We ran PBEsol on ordered Hf0.5Zr0.25Ti0.25N (space group C2/m) ((100) in-plane biaxial strain of -1.5%) and found that its mean atomic volume is 10.8 Å3/atom.
When CeAg2In (space group P4_2/mmc) is calculated with PBEsol, the mean atomic volume is 22.0 Å3/atom. Measurements on CeAg2In (Fm-3m) find a volume of 22.45 Å³/atom (diffraction).
When GaAlN2 (space group P3m1) (P3m1 order with 25% unlike pairs) is calculated with r2SCAN, the mean atomic volume is 10.9 Å3/atom.
When AuAlSiSe4 (space group I-4) is calculated with PBEsol, the mean atomic volume is 23.4 Å3/atom.
We ran r2SCAN on Co2InAg3Ru4 (space group Amm2) and found that its mean atomic volume is 15.2 Å3/atom.
We ran PET-MAD-S 1.6 (machine-learned potential) on Ca6SnSiNF (space group F-43m) and found that its mean atomic volume is 22.6 Å3/atom.
When In3Ga3PAs5 (space group R3) is calculated with r2SCAN, the mean atomic volume is 25.1 Å3/atom.
We ran r2SCAN on tungsten (space group Fd-3m) ((001) in-plane biaxial strain of +1.5%) and found that its mean atomic volume is 16.7 Å3/atom. In the lab, unstrained W (Im-3m) shows a volume of 15.85 Å³/atom (298 K, diffraction).
We ran r2SCAN+D4 on C9H6AuClN3PS3 (space group P-1) (under 4 GPa) and found that its mean atomic volume is 11.6 Å3/atom. Experiment gives C9H6AuClN3PS3 (P-1) at ambient pressure a volume of 14.09 Å³/atom (100 K, diffraction).
We ran SevenNet-0 (machine-learned potential) on hexagonal Mn3Sn (space group P63/mmc) and found that its mean atomic volume is 14.3 Å3/atom. As measured, it has a volume of 15.77 Å³/atom (diffraction).
We ran PBEsol on LiNbO3-type ZnSnO3 (space group R3c) (-0.75% biaxial strain in the (11-20) plane) and found that its mean atomic volume is 11.2 Å3/atom.
When barium cuprate (space group P4/nmm) is calculated with SevenNet-l3i5 (machine-learned potential), the mean atomic volume is 15.3 Å3/atom.
We ran PBEsol on Ga4N3P (space group R3m) (under 2 GPa) and found that its mean atomic volume is 13.1 Å3/atom.
We ran PBEsol on Sn2Si5C (space group P3m1) and found that its mean atomic volume is 20.5 Å3/atom.
When ordered Ga0.25Al0.75Sb0.25P0.25As0.5 (space group Imm2) (Imm2 atomic arrangement with 100% mixed pairs) is calculated with r2SCAN+D3(BJ), the mean atomic volume is 23.4 Å3/atom.
We ran HSE06 on Sc5AgS8 (space group F-43m) ((111) in-plane biaxial strain of +0.5%) and found that its mean atomic volume is 22.2 Å3/atom.
When ordered In0.8Ga0.2P0.8As0.2 (space group I-4m2) is calculated with PBEsol, the mean atomic volume is 24.8 Å3/atom.
When FeIr6Al (space group P4/mmm) (magnetic configuration: parallel) is calculated with PBEsol, the mean atomic volume is 13.7 Å3/atom.
When Zr4HfSiN2 (space group P-6m2) is calculated with r2SCAN, the mean atomic volume is 16.7 Å3/atom.
When ScTa2Ga4 (space group I4/mmm) is calculated with MACE-MPA-0 (machine-learned potential), the mean atomic volume is 17.2 Å3/atom.
When Se2S (space group P1) ((001) in-plane biaxial strain of -1.2%) is calculated with rev-vdW-DF2, the mean atomic volume is 28.4 Å3/atom.
When Ge6Se5Te (space group C2/m) (uniaxially strained by +1% along [010]) is calculated with MACE-MPA-0 (machine-learned potential), the mean atomic volume is 23.8 Å3/atom.
When Ta4TiV3Fe4 (space group P2/m) is calculated with OFR2, the mean atomic volume is 13.7 Å3/atom.
We ran PBEsol on Cs2KVBr6 (space group Fm-3m) (ferromagnetic) and found that its mean atomic volume is 34.8 Å3/atom.
When Ta4Co5P5 (space group I-4) (under 4 GPa) is calculated with PBEsol, the mean atomic volume is 14.2 Å3/atom.
When C4H3BrN2 (space group P2_1/c) (under 3 GPa) is calculated with rVV10, the mean atomic volume is 10.5 Å3/atom. As measured, C4H3BrN2 (P21/c) at ambient pressure has a volume of 12.61 Å³/atom (193 K, diffraction).
When Sn4Se3SC4N4F4 (space group Pm) (+1.5% biaxial strain in the (001) plane) is calculated with rev-vdW-DF2, the mean atomic volume is 20.7 Å3/atom.
We ran PBEsol on Sc6In2N (space group Fm-3m) (+1.5% biaxial strain in the (111) plane) and found that its mean atomic volume is 20.1 Å3/atom.
We ran HSE06+D3(BJ) on C18H12AgS12 (space group P-1) and found that its mean atomic volume is 12.5 Å3/atom.
We ran PBEsol on Ti4NbW3Cu4 (space group P-1) (under 2.5 GPa) and found that its mean atomic volume is 14.3 Å3/atom.
When Ga4NAs3 (space group Cm) (under 10 GPa) is calculated with LDA, the mean atomic volume is 17.4 Å3/atom.
We ran PET-OMat-S (machine-learned potential) on MnAl3 (space group P42/mnm) (+1.6% biaxial strain in the (001) plane) and found that its mean atomic volume is 16.4 Å3/atom.